r²SCAN run on PtIrCu2 in Fm-3m, no. 225 finished: average volume per atom = 13.2 Å3/atom
PBEsol run on WP2 in C2/m, +3% uniaxial strain along [100], other dimensions held finished: calculated bandgap energy = 0.00 eV [measured: unstrained WP2 (Cmc21): band gap = 0 eV (a metal, no gap)]
r²SCAN run on SrCa2Ag2Zn in C2/m, no. 12 finished: E_f = -0.22 eV/atom
PBEsol run on YZrSn4 in F-43m, no. 216 finished: near-Fermi-level density of states (DOS, window half-width ≈ 0.2 eV) = 1.069 states/eV per atom
PET-MAD-S 1.6 (machine-learned potential) run on Pb2CdSnS4 in Pmm2, no. 25 finished: wavenumber of the lowest-lying optical phonon at the Brillouin zone centre (negative if imaginary) = -100.4 cm-1
HSE06 run on V3Ru2Ir in C2/m finished: wavenumber of the lowest-lying optical phonon at the Brillouin zone centre (negative if imaginary) = -53.13 cm-1
r²SCAN run on BeZnCd4Se6 in Cm, no. 8 (remark: without LO-TO splitting) finished: ω_max(Γ) = 438 cm-1
r2SCAN+D4 run on Zn5S2Se3 in R3m finished: calculated bandgap energy = 1.94 eV [measured: ZnS0.4Se0.6 (alloy, F-43m): band gap = 2.83 eV (film, optical transmittance)]
LAK run on SrScRu2Ge2 in P4mm, no. 99 finished: near-Fermi-level density of states (DOS, window half-width ≈ 0.2 eV) = 0.507 states/eV per atom
PBEsol run on chalcopyrite CuBSe2, +1.5% biaxial strain parallel to (001) finished: calculated bandgap energy = 1.23 eV
PET-MAD-S 1.6+D3(BJ) (machine-learned potential) run on Bi4Se4I3Cl in Cm, no. 8 finished: incompressibility = 20 GPa
r²SCAN run on Rb3OI in Pm-3m, no. 221 finished: orientationally averaged effective hole mass (harmonic average) = 1.169 m₀
GFN1-xTB (tight binding) run on Sn2GeSi in Pmm2, -1.5% uniaxial strain along [010] finished: strain energy Es = 1.196 meV per atom, tension-positive uniaxial stress = -0.948 GPa
TPSS run on Hf3ZrN in Pm-3m, no. 221 finished: E_f = -0.76 eV/atom
HSE06 run on La2Au3Ga in Pmm2, no. 25, cell parameters taken from Sr2Au3Ga (remark: without LO-TO splitting) finished: ω_max(Γ) = 193 cm-1
r²SCAN run on CaZn5O6 in P31m, no. 157 finished: wavenumber of the lowest-lying optical phonon at the Brillouin zone centre (negative if imaginary) = 97.60 cm-1, isotropic average of the lattice thermal conductivity tensor at room temperature = 12.88 W/m·K, lattice thermal conductivity κ⊥ (normal to c) at room temperature = 12.35 W/m·K, isotopically pure lattice thermal conductivity κ_pure at room temperature, averaged over x, y and z = 13.43 W/m·K